First-principles data

Formula & Space group & Functional & Result & experiment \\
\hline
Ra$_2$CoF$_6$ & I4/mmm & r2SCAN+U & magnetic moment per atom 0.00 Bohr magnetons per atom & - \\
monoclinic EuCa3N2I2 & #6 & DFT-r2SCAN & formation energy from the elements -1.37 eV atom⁻¹ & - \\
LiLaS$_2$ & Cmmm & DFT-HSE06 & V/N 23.9 Å³/atom & - \\
FeCrF6 & P21/c & DFT-HSE06 & theoretical minimum direct band gap 4.17 eV; mass density 3.54 g cm⁻³ & - \\
LiAuO$_2$ & Immm & r2SCAN+rVV10 & mass density 7.88 g cm⁻³; E$_{coh}$ 3.63 eV atom⁻¹ & - \\
Ba$_2$RhH$_5$ & I4mm & DFT-r2SCAN & V/N 16.2 Å³/atom & - \\
GdAu$_2$ & Cmcm & DFT-r2SCAN & bulk elastic modulus 102 GPa & - \\
KTaS$_3$ & Pnma & DFT-r2SCAN & mass density 3.77 g cm⁻³; E$_{coh}$ 4.85 eV atom⁻¹ & - \\
Sc2BeC2 & I4/mmm & DFT-PBE & mass density 3.22 g cm⁻³; E$_{coh}$ 5.92 eV atom⁻¹; total DOS at the Fermi energy 0.40 per eV per atom & - \\
Li$_2$Pt$_2$Al$_3$Sn & R3m & DFT-r2SCAN & magnetic moment per atom 0.00 Bohr magnetons per atom & - \\
Ga2(NH2)F5 & C2 & r2SCAN+rVV10 & magnetic moment per atom 0.00 Bohr magnetons per atom & - \\
Rb$_6$Tl$_8$O$_6$Te & R$\bar{3}$ & r2SCAN+rVV10 & mass density 6.79 g cm⁻³; decomposition energy ΔE$_d$ (compound minus competing phases) 86 meV atom⁻¹; E$_{coh}$ 2.99 eV atom⁻¹ & - \\
Pt$_2$HfTe$_2$ & R$\bar{3}$m & optB88-vdW & mass density 11.37 g cm⁻³; total DOS at the Fermi energy 0.64 per eV per atom & - \\
Be$_2$AlB$_2$ & I4/mmm & DFT-r2SCAN & shear elastic modulus 162 GPa; tensile modulus 365 GPa & - \\
Ti$_2$CdB$_2$ & P$\bar{6}$m2 & DFT-r2SCAN & mass density 5.95 g cm⁻³; E$_{coh}$ 5.24 eV atom⁻¹; total DOS at the Fermi energy 0.39 per eV per atom & - \\
RaHfF$_6$ & R$\bar{3}$m & DFT-HSE06 & theoretical minimum direct band gap 9.24 eV & - \\
LiV$_2$F$_6$ & P4$_2$/mnm & r2SCAN+U+rVV10 & magnetic moment per atom 0.56 Bohr magnetons per atom & - \\
RbOH & R3m & r2SCAN+rVV10 & formation energy from the elements -1.40 eV atom⁻¹ & RbOH (P21/m): formation enthalpy = -98.9 kcal/mol, or -1.43 eV/atom (298 K) \\
Sm3BiN & Pm-3m & the Hubbard-I limit (on PBEsol, with multiplets scaled to measurement) & energy of the unoccupied 4f level above the Fermi level 0.50 eV; rare-earth valence (Hubbard-I) 3 & - \\
Ag2ReI6 & R-3 & r2SCAN+rVV10 & V/N 33.2 Å³/atom & - \\
Na$_3$Ag$_2$Cu(CN)$_6$ & C2/m & DFT-r2SCAN & V/N 16.8 Å³/atom & - \\
Rb$_3$Ag$_2$O$_4$ & Cmcm & DFT-r2SCAN & mass density 4.81 g cm⁻³; decomposition energy ΔE$_d$ (compound minus competing phases) -7 meV atom⁻¹; E$_{coh}$ 3.04 eV atom⁻¹ & - \\
NaSb$_3$F$_{10}$ & Cm & r2SCAN+D3 & magnetic moment per atom 0.00 Bohr magnetons per atom & - \\
AgGaSiTe$_4$ & Pc & DFT-HSE06 & theoretical minimum direct band gap 2.07 eV & - \\